{"formula": "Mo4S5Se3", "sg": "Pm", "case": "Pm order with 55% unlike pairs", "xc": "PBE+D3(BJ)", "atomic volume [A^3/atom]": 18.2}
{"formula": "CdNiPt₂", "sg": "C2/m, no. 12", "case": "(010) biaxial strain, ε = -0.5%", "xc": "DFT-LDA", "longest Pt bond length in the first coordination shell [angstrom]": 2.806, "lattice strain perpendicular to the (010) planes [%]": 0.550}
{"formula": "Zn₃Cd₄BeSe₈", "sg": "Pm, no. 6", "xc": "PBE+D3", "remark": "doubtful: it includes the strain energy of another functional's geometry", "heat of formation [eV/atom]": -0.61}
{"formula": "SnPbS₂", "sg": "P4/mmm, no. 123", "case": "lattice parameters set to PbSnSe₂ values", "xc": "DFT (PBE)", "C44 [GPa]": 20.77, "Hill-averaged Poisson ratio": 0.203, "polycrystalline longitudinal elastic wave velocity vl [km s⁻¹]": 3.440, "aggregate shear-wave velocity VS [km s⁻¹]": 2.099, "Debye temperature from elastic constants [K]": 225.1}
{"formula": "TiPd", "sg": "R-3m", "xc": "PET-MAD-S 1.6 (machine-learned potential)", "energy relative to the CsCl-type phase [meV per atom]": 103.7}
{"formula": "Ni₂SeO", "sg": "P4/mmm, no. 123", "case": "pressurized to 7.5 GPa", "xc": "DFT (PBEsol)", "density of states within about 0.2 eV of the Fermi energy [states/eV per atom]": 0.850, "average Fermi velocity [10⁵ m/s]": 4.721}
{"formula": "VNb", "sg": "Pm3̄m, no. 221", "xc": "rVV10", "remark": "without LO-TO splitting", "highest Γ-point phonon frequency [cm-1]": 241}
{"formula": "Al₄Cu₂NiAg", "sg": "Pmmm, no. 47", "xc": "DFT (r2SCAN)", "density of states within about 0.2 eV of the Fermi energy [states/eV per atom]": 0.192}
{"formula": "CoFeMn", "sg": "I4mm, no. 107", "xc": "MACE-MPA-0 (machine-learned potential)", "C44 [GPa]": 126.6, "Hill-averaged Poisson ratio": 0.214, "polycrystalline longitudinal elastic wave velocity vl [km s⁻¹]": 4.649, "aggregate shear-wave velocity VS [km s⁻¹]": 2.803, "Debye temperature from elastic constants [K]": 412.5}
{"formula": "cubic PbHfO3", "sg": "Pm-3m", "case": "at 5 GPa", "xc": "DFT (PBE)", "Hill-averaged Poisson ratio": 0.280, "polycrystalline longitudinal elastic wave velocity vl [km s⁻¹]": 5.497, "aggregate shear-wave velocity VS [km s⁻¹]": 3.040, "Debye temperature from elastic constants [K]": 420.2}
{"formula": "Al₃CuPt", "sg": "P3m1, no. 156", "case": "(0001) biaxial strain, ε = +1%", "xc": "DFT (PBE)", "a [angstrom]": 4.282, "c lattice constant [angstrom]": 5.049, "mass density [g/cc]": 7.032, "mean NN distance [angstrom]": 2.492, "minimum distance from Al to its nearest neighbors [angstrom]": 2.454, "longest Al bond length in the first coordination shell [angstrom]": 3.121}
{"formula": "ZrTiP2Cl2", "case": "sheet, +1% biaxial strain in its plane", "xc": "DFT (r2SCAN)", "remark": "doubtful", "ionization energy [eV]": 5.81}
{"formula": "Mo₂W₂ZrHf", "sg": "Imm2, no. 44", "xc": "DFT-LDA", "atomic volume [A^3/atom]": 17.5}
{"formula": "Ru₂W", "sg": "Fd3̄m, no. 227", "case": "lattice parameters set to TaRu₂ values", "xc": "WC", "density of states within about 0.2 eV of the Fermi energy [states/eV per atom]": 1.392}
{"formula": "K4CuAs2", "sg": "R-3m", "xc": "DFT (PBEsol)", "remark": "doubtful", "magnetic moment per atom [μB per atom]": 0.14}
{"formula": "SnTiS₄", "case": "sheet", "xc": "optB88-vdW", "ionization energy [eV]": 6.46}
{"formula": "bismuth monotelluride", "sg": "R3̄m, no. 166", "case": "(0001) biaxial strain, ε = +1.5%", "xc": "DFT (PBEsol)", "atomic volume [A^3/atom]": 31.9, "observed": "unstrained BiTe (P-3m1): volume = 33.94 Å³/atom (diffraction)"}
{"formula": "TaSbCl", "sg": "P3m1", "xc": "PBE+D3(BJ)", "atomic volume [A^3/atom]": 21.5}
{"formula": "GaBP₂", "sg": "P4̄m2, no. 115", "xc": "hybrid DFT (HSE06)", "calculated band gap [eV]": 1.02}
{"formula": "SnSi₃", "sg": "P3m1, no. 156", "case": "uniaxially strained by +1.2% along [11̄00]", "xc": "hybrid DFT (HSE06)", "remark": "doubtful", "calculated Eg^dir [eV]": 0.561}
{"formula": "PtNi", "sg": "Pm3̄m, no. 221", "xc": "DFT (PBE)", "heat of formation [eV/atom]": -0.01, "observed": "PtNi (P4/mmm): formation enthalpy = -19 kJ/mol (298 K, calorimetry)"}
{"formula": "NbTaC", "sg": "P3m1, no. 156", "case": "(112̄0) biaxial strain, ε = -3%", "xc": "DFT (PBE)", "electronic DOS g(EF) [states/eV per atom]": 0.284, "energy relative to the unstrained structure [meV per atom]": 41.82, "average in-plane normal stress (+ tensile, − compressive) [GPa]": -16.48}
{"formula": "Zn₈Cu₂Fe₃", "sg": "I4̄2m, no. 121", "xc": "DFT (PBE)", "magnetic moment per atom [μB per atom]": 0.19}
{"formula": "CaK₂SiO₄", "sg": "I4̄2m, no. 121", "xc": "SevenNet-0 (machine-learned potential)", "remark": "without LO-TO splitting", "highest Γ-point phonon frequency [cm-1]": 839}
{"formula": "Co₄Nb₃Ti", "sg": "P4/mmm, no. 123", "case": "(001) plane strained biaxially by +2%, remaining dimensions unchanged", "xc": "DFT (PBE)", "calculated band gap [eV]": 0.00}
{"formula": "Fe3NiB2", "sg": "Fmm2", "case": "-3% uniaxial strain along [001], other dimensions held", "xc": "DFT-LDA", "density of states within about 0.2 eV of the Fermi energy [states/eV per atom]": 0.893, "spin polarisation near the Fermi level [%]": -23.49, "highest spin magnetic moment among all atomic sites [Bohr magnetons]": 1.873}
{"formula": "monoclinic zirconium(IV) oxide", "sg": "P2₁/c, no. 14", "case": "(010) biaxial strain, ε = +0.8%", "xc": "rev-vdW-DF2", "remark": "doubtful", "hole effective mass mh* harmonically averaged over directions [m0]": 2.507}
{"formula": "ZnGeH₆", "sg": "Imma, no. 74", "xc": "HSE06@PBE", "calculated Eg^dir [eV]": 2.474}
{"formula": "AuAg2Cu2In7", "sg": "P2", "case": "-2% biaxial strain in the (001) plane", "xc": "DFT (r2SCAN)", "a [angstrom]": 5.268, "lattice constant b [angstrom]": 9.415, "c lattice constant [angstrom]": 5.794, "mass density [g/cc]": 9.143, "mean NN distance [angstrom]": 2.764, "minimum distance from Au to its nearest neighbors [angstrom]": 2.851}
{"formula": "Tl₂CoO₄", "sg": "Cmcm, no. 63", "xc": "PBE+U", "atomic volume [A^3/atom]": 14.7}
{"formula": "CoNiSi4", "sg": "R-3m", "case": "-1.5% uniaxial strain along [0001]", "xc": "rev-vdW-DF2", "calculated band gap [eV]": 0.00}
{"formula": "Zn₃Sn₂SeTe₄", "sg": "Cm, no. 8", "xc": "DFT (PBEsol)", "heat of formation [eV/atom]": -0.22}